compound	symmetry	system	lab value	functional	result
CuCsS<sub>2</sub>	Cmcm	-	-	PBEsol	density 3.188 g/cm³; mean distance to the nearest neighbour 2.503 Å; lattice constant a 6.078 Å; lattice constant b 13.42 Å; lattice constant c 6.654 Å; mean distance from the S site to its 2 nearest neighbours 2.188 Å
ordered Sn<sub>0.25</sub>Si<sub>0.25</sub>Ge<sub>0.5</sub>	R3m	-0.8% (0001) biaxial strain	-	LDA	lattice constant a 4.054 Å; lattice constant c 40.33 Å; density 5.069 g/cm³; mean distance to the nearest neighbour 2.452 Å; shortest distance from Ge to its first shell of neighbours 2.371 Å; longest distance from Ge to its first shell of neighbours 2.623 Å
PdMn<sub>3</sub>Na<sub>2</sub>O<sub>6</sub>	P-1	-	-	PBE+U	energy of formation -1.54 eV per atom
MgAg2In	Fm-3m	-	-	vdW-DF-C09	density of states within about 0.2 eV of the Fermi level 0.201 states/eV per atom; mean Fermi velocity 14.53 10⁵ m/s
PbSe	P6<sub>3</sub>/mmc	-	PbSe (Fm-3m): electron mass = 0.07 m_e (300 K)	r²SCAN	mean electron mass 0.24 electron masses
ordered Mg<sub>0.5</sub>Zn<sub>0.5</sub>O	Pmn2<sub>1</sub>	-	Mg0.5Zn0.5O (alloy): band gap = 4.5 eV (film, metastable solid solution)	revTPSS	computed band gap 1.75 eV
cubic BiBa<sub>2</sub>SbO<sub>6</sub>	-	-	-	GLLB-SC	mean electron mass 0.36 electron masses
wurtzite ZnSe	P6<sub>3</sub>mc	-	-	PBEsol	lowest optical phonon at the zone centre (negative if imaginary) 51.44 cm⁻¹
SnNiCuIn	F-43m	cell parameters taken from AuCuNiSn	-	PBE	net moment 0.00 μB per atom
ZrSr<sub>4</sub>O<sub>6</sub>	R-3c	-	-	rigid-ion Morse (force field)	lowest optical phonon at the zone centre (negative if imaginary) 54.99 cm⁻¹
ordered Ta<sub>1.5</sub>Nb<sub>0.5</sub>O<sub>5</sub>	Pm	+0.8% (001) biaxial strain	-	LDA	lattice constant a 3.881 Å; lattice constant b 3.837 Å; lattice constant c 12.81 Å; density 6.926 g/cm³; mean distance to the nearest neighbour 1.887 Å; shortest distance from Nb to its first shell of neighbours 1.796 Å
Zr<sub>3</sub>SiO<sub>8</sub>	P4/mmm	at a pressure of 4.5 GPa	-	PET-MAD-S 1.6 (machine-learned potential)	volume 10.1 Å³ per atom
NiPtCu<sub>2</sub>	Cmmm	-	-	EAM (force field)	bulk modulus 177 GPa
GaAl<sub>2</sub>InPAs<sub>3</sub>	Pm	+1.5% (001) biaxial strain	-	MS2	computed band gap 1.43 eV
CsSi	I41/acd	+2.25% biaxial strain in the (100) plane	unstrained CsSi (P-43n): volume = 38.53 Å³/atom (293 K, diffraction)	PBEsol	volume 36.6 Å³ per atom
Cd2Ta2O7	Fd-3m	-	volume = 12.71 Å³/atom (diffraction)	PET-MAD-S 1.6 (machine-learned potential)	volume 12.7 Å³ per atom